{"formula": "GaN3ScY", "sg": "P3m1, trigonal", "xc": "DFT-PBEsol", "volume [Å3/atom]": 12}
{"formula": "SnWS2Se2", "sg": "P2/m", "case": "at 1 GPa", "xc": "optB88-vdW", "volume [Å3/atom]": 22}
{"formula": "Cd3Hg3S3TeSe2", "sg": "P31m", "xc": "AM05", "ΔEf [eV atom⁻¹]": -0.4}
{"formula": "h-tungstia", "sg": "P6/mmm, hexagonal", "xc": "DFT-PBEsol", "theoretical bandgap [eV]": 0.6, "experiment": "WO3 (P6/mmm): band gap 2.81 eV (nanostructure, UV-vis diffuse reflectance)"}
{"formula": "Si6Ta2Ti", "sg": "C222, orthorhombic", "case": "[010] axis strained by -3%, remaining dimensions unchanged", "xc": "DFT-PBE", "average DOS within approximately ±0.2 eV of the Fermi level [states/eV per atom]": 0.224}
{"formula": "GaTe (gallium monotelluride)", "case": "ultrathin sheet", "xc": "PBE+D3(BJ)", "electron affinity (EA) [eV]": 3.8}
{"formula": "Cs2SiF6", "sg": "Fm-3m", "xc": "DFT-PBE", "total (electronic + ionic) dielectric constant": 6}
{"formula": "HfZrCN", "sg": "P4/mmm", "xc": "DFT-PBEsol", "volume [Å3/atom]": 12}
{"formula": "Bi2CrV", "sg": "P-3m1, trigonal", "xc": "DFT-PBE", "average DOS within approximately ±0.2 eV of the Fermi level [states/eV per atom]": 0.863, "average electron speed at the Fermi level [10⁵ m/s]": 2.521, "spin polarisation in the vicinity of the Fermi level [%]": 58.01, "maximum spin magnetic moment on a single atom [Bohr magnetons]": 2.994}
{"formula": "Pd4PtRuSi3", "sg": "Pm, monoclinic", "xc": "DFT (r2SCAN)", "average DOS within approximately ±0.2 eV of the Fermi level [states/eV per atom]": 0.366}
{"formula": "SnSi7", "sg": "P-4m2", "xc": "DFT (r2SCAN)", "bulk elastic modulus [GPa]": 88}
{"formula": "1T-PtSe2", "sg": "P-3m1", "xc": "PBE+D3(BJ)", "average DOS within approximately ±0.2 eV of the Fermi level [states/eV per atom]": 0.245, "arithmetic mean of the Voigt and Reuss shear moduli [GPa]": 43.76, "E_VRH [GPa]": 108.7, "elastic stiffness coefficient c11 [GPa]": 192.4, "elastic stiffness coefficient c12 [GPa]": 61.76, "elastic stiffness coefficient c13 [GPa]": 42.91}
{"formula": "O3Pb2Zn", "case": "ultrathin sheet, keeping the ZnSn2O3 lattice", "xc": "DFT-PBE", "E_vac − E_VBM [eV]": 4.0}
{"formula": "MoS4Sn", "sg": "Imma, orthorhombic", "xc": "SevenNet-0 (machine-learned potential)", "arithmetic mean of the Voigt and Reuss shear moduli [GPa]": 12.61, "E_VRH [GPa]": 32.93, "isotropic Poisson ratio (VRH)": 0.306, "longitudinal wave speed cL in a polycrystal [km/s]": 3.280, "vt (polycrystal) [km/s]": 1.734, "Debye temperature from elastic constants [K]": 204.0}
{"formula": "Lu", "sg": "Fm-3m", "xc": "DFT-PBE", "average DOS within approximately ±0.2 eV of the Fermi level [states/eV per atom]": 1.543, "average electron speed at the Fermi level [10⁵ m/s]": 3.389, "arithmetic mean of the Voigt and Reuss shear moduli [GPa]": 26.28, "E_VRH [GPa]": 65.64, "elastic stiffness coefficient c11 [GPa]": 69.50, "elastic stiffness coefficient c12 [GPa]": 30.59, "experiment": "Lu (hcp, P63/mmc): shear modulus 27.2 GPa, Young's modulus 68.6 GPa (298 K)"}
{"formula": "Al3B2N6Y", "sg": "P3m1, trigonal", "case": "keeping the InAl3B2N6 lattice", "xc": "DFT (LDA)", "harmonic average of the effective mass of holes over crystal directions [mₑ]": 0.839}
{"formula": "SnBi4Te7", "sg": "P-3m1", "case": "-1.5% biaxial strain in the (0001) plane", "xc": "rev-vdW-DF2", "ε⊥ (normal to the (0001) plane) [%]": 1.696}
{"formula": "BaCOTi", "sg": "P3m1, trigonal", "xc": "DFT-PBEsol", "remark": "doubtful", "harmonic average of the effective mass of holes over crystal directions [mₑ]": 1.888}
{"formula": "BiSbSeTe2", "sg": "C2/m, monoclinic", "case": "biaxial ε∥ = -0.8%, (100) plane", "xc": "HSE06@PBE", "theoretical bandgap [eV]": 0.5}
{"formula": "HgZn3Te4", "sg": "Cm", "xc": "DFT-PBE", "ΔEf [eV atom⁻¹]": -0.3}
{"formula": "GeSb2Te4 (GST-124)", "sg": "I-4m2, tetragonal", "xc": "TPSS", "remark": "doubtful: it includes the strain energy of another functional's geometry", "ΔEf [eV atom⁻¹]": 0.0, "experiment": "GeSb2Te4 (layered tetradymite-like, R-3m): formation enthalpy -79.14 kJ/mol, or -0.1172 eV/atom (298 K, silver-saturated, extrapolated from 455-505 K, EMF of galvanic cells)"}
{"formula": "Ge3PdPt3Si", "sg": "Pm, monoclinic", "case": "biaxial ε∥ = -0.5%, (001) plane", "xc": "PET-OMAD-S (machine-learned potential)", "volume [Å3/atom]": 16}
{"formula": "Pb2SiGeN4", "sg": "P3m1", "case": "-1% biaxial strain in the (0001) plane", "xc": "r2SCAN+rVV10", "strain energy Es [meV per atom]": 3.351, "average of the two in-plane principal stresses (tension taken as positive) [GPa]": -3.478}
{"formula": "AlN (aluminium nitride)", "sg": "P63/mmc, hexagonal", "xc": "PBE+D3(BJ)", "vt (polycrystal) [km/s]": 6.954, "Debye temperature from elastic constants [K]": 1124, "experiment": "AlN (wurtzite, P63mc): transverse speed of sound 6333 m/s, Debye temperature 1150 K"}
{"formula": "theta-Al2Cu", "case": "biaxial ε∥ = +1%, (001) plane", "xc": "DFT-PBEsol", "strain energy Es [meV per atom]": 1.805, "average of the two in-plane principal stresses (tension taken as positive) [GPa]": 1.975}
{"formula": "HfO6SiZr", "sg": "P2, monoclinic", "xc": "DFT-PBEsol", "remark": "doubtful", "harmonic average of the effective mass of holes over crystal directions [mₑ]": 2.323}
{"formula": "Ba2O6SnTa", "sg": "P4/mmm, tetragonal", "case": "keeping the Sr2TaSnO6 lattice", "xc": "DFT (LDA)", "theoretical bandgap [eV]": 0.0}
{"formula": "SSeTe4Zn6", "sg": "P3, trigonal", "xc": "DFT (LDA)", "theoretical minimum direct band gap [eV]": 0.741}
{"formula": "ordered GaSe0.5S0.5", "sg": "P3m1, trigonal", "xc": "PBE+D3(BJ)", "harmonic average of the effective mass of holes over crystal directions [mₑ]": 0.312}
{"formula": "Ge2NbTi", "sg": "Amm2, orthorhombic", "case": "biaxial ε∥ = +0.75%, (100) plane", "xc": "DFT-PBE", "theoretical bandgap [eV]": 0.0}
{"formula": "Mo2ReS5Se", "case": "ultrathin sheet, uniaxial ε = +1% along the shortest lattice translation", "xc": "PET-MAD-S 1.6 (machine-learned potential)", "strain energy Es [meV per atom]": 1.108, "σ2D (uniaxial, tensile positive) [N/m]": 1.097}
{"formula": "SnZnO2", "sg": "P21/m", "xc": "MACE-MPA-0+D3(BJ) (machine-learned potential)", "volume [Å3/atom]": 14}